Simulation summary

We ran DFT-PBE on the neutral Va_C defect (site 1 of 3) in 6H-carborundum (space group No. 186) (48-atom simulation cell) and found that its avg. 1NN radial relaxation around the defect (+ outward, − inward) is 0.042 Å and its maximum atomic displacement in the host lattice is 0.068 Å. We ran DFT-PBEsol on a (111)-oriented film of In (indium metal) (~9 Å thick, outermost In replaced by W) and found that its density of states within about 0.2 eV of the Fermi energy is 1.323 states/eV per atom. We ran SevenNet-0 (machine-learned potential) on monoclinic intermetallic Fe3Ni2 (space group No. 12) and found that its lowest optical phonon frequency at Γ (imaginary shown as negative) is 83.20 cm⁻¹. We ran DFT-PBE on the Br_Se defect in a sheet of VSe2 (vanadium(IV) selenide) (with 7.14% bromine) and found that its z_max − z_min of the atomic positions is 3.233 Å, its ⟨dNN⟩ (dopant site, 3-fold coordination) is 2.659 Å and its per-atom area change ΔA/A0 is 0.983 %. We ran SevenNet-0+D3(BJ) (machine-learned potential) on a (110) slab of tetragonal Cs3BrI2 (space group No. 123) (6.3 Å thick film) and found that its specific surface energy is 0.15 J/m2. We ran DFT-PBE on a (100) slab of monoclinic intermetallic Hf4PdCd (space group No. 12) (17.8 Å thick film) and found that its mean nearest-neighbour distance is 2.950 Å, its geometric slab thickness excluding atomic radii is 15.55 Å and its shortest interatomic distance is 2.892 Å. As measured, undoped WMoS4 (alloy, P63/mmc) has a band gap of 1.4 eV (photoluminescence at ambient conditions). When the neutral S_i defect in hexagonal tungsten molybdenum sulfide WMoS4 (space group No. 187) (24-atom simulation cell) is calculated with B3LYP, the theoretical maximum gap around the Fermi energy is 1.519 eV and the theoretical HOMO-LUMO energy gap ΔEHL is 1.519 eV. In experiments on MoTe2 (P63/mmc), the ionisation energy is 4.9 eV ((0001) face, photoemission). When a sheet of 2H-MoTe2 (space group P63/mmc) (2 layers) is calculated with vdW-DF-cx, the IP is 4.93 eV. When the (11-20) surface of In3GaN3As (space group P3m1) (5.4 Å film) is calculated with DFT-PBEsol, the mean nearest-neighbour distance is 2.110 Å, the geometric slab thickness excluding atomic radii is 4.804 Å and the shortest interatomic distance is 1.894 Å. When a (010) slab of monoclinic Ge7C (space group No. 8) (7.6 Å thick film) is calculated with DFT-PBEsol, the EA is 4.55 eV. We ran DFT-PBE on tetragonal vanadium niobium oxide VNbO4 (space group No. 109) and found that its density of states within about 0.4 eV of the Fermi energy is 0.394 states/eV per atom, its near-EF spin polarization is 80.26 % and its largest local magnetic moment (spin contribution) is 1.620 Bohr magnetons. We ran r2SCAN+rVV10 on the neutral Lu_i defect in monoclinic LuScSi2O7 (space group No. 5) (33 atoms per supercell, pure elements as reference) (remark: doubtful: it includes the strain energy of another functional's geometry) and found that its defect formation enthalpy ΔHf is 3.60 eV. When the (010) surface of gamma-CsPbI3 (space group Pnma) (9.8 Å film) is calculated with HSEsol, the theoretical energy band gap is 3.50 eV. When ScAlIn2O6 (space group Cm) is calculated with MACE-MPA-0 (machine-learned potential) (remark: doubtful: this method may have relaxed the cell to another structure than the given one), the volume per atom is 13.0 Å³/atom. We ran rVV10 on the (100) surface of RuB2 (space group Pmmn) (7.1 Å film) and found that its workfunction is 5.08 eV. We ran r2SCAN+rVV10 on In substituting for Sn in SnSi5Ge6 (space group P3m1) (1 in 4) (remark: doubtful: it includes the strain energy of another functional's geometry) and found that its ΔE_sub is -0.08 eV. When a (110) slab of tetragonal intermetallic Mo2Cr (space group No. 139) (10.9 Å thick film) is calculated with PET-OMat-S (machine-learned potential), the specific surface energy is 2.76 J/m2. We ran r2SCAN+D3(BJ) on a nanosheet of orthorhombic WMoSe2Te2 (space group No. 31) (1L) and found that its cleaving energy is 0.44 J/m2. When the Cd_In defect in trigonal InGa3Se3S (space group No. 156) (at a (0001) biaxial strain of +2% (ordered structure's axes), site fraction 1/4) is calculated with PBE+D3 (remark: doubtful: it includes the strain energy of another functional's geometry), the ΔE_sub is 0.82 eV. We ran RPBE on Sn2Ge3Si3 (space group P3m1) (remark: doubtful: it includes the strain energy of another functional's geometry) and found that its ΔHf is 0.11 eV per atom. We ran AM05 on the neutral Ru_Cu defect (next to 2 Cu and 6 Ru) in rhombohedral intermetallic Ru3Cu3Al2 (space group No. 166) (32-atom simulation cell) and found that its density of states within about 0.4 eV of the Fermi energy is 0.708 states/eV per atom. When bulk AlN (zinc blende, F-43m) is measured, the band gap is 5.34 eV (indirect). We ran DFT-PBEsol on the (110) surface of AlN (space group F-43m) (7.7 Å film) and found that its theoretical energy band gap is 2.31 eV. We ran DFT (LDA) on a sheet of 2H-VS2 (space group P63/mmc) (1 layer) and found that its workfunction is 6.12 eV. We ran DFT-PBE on the neutral Va_C defect in rock-salt zirconium monocarbide (space group No. 225) (32-atom host supercell, C-rich regime) and found that its defect formation enthalpy ΔHf is 1.12 eV.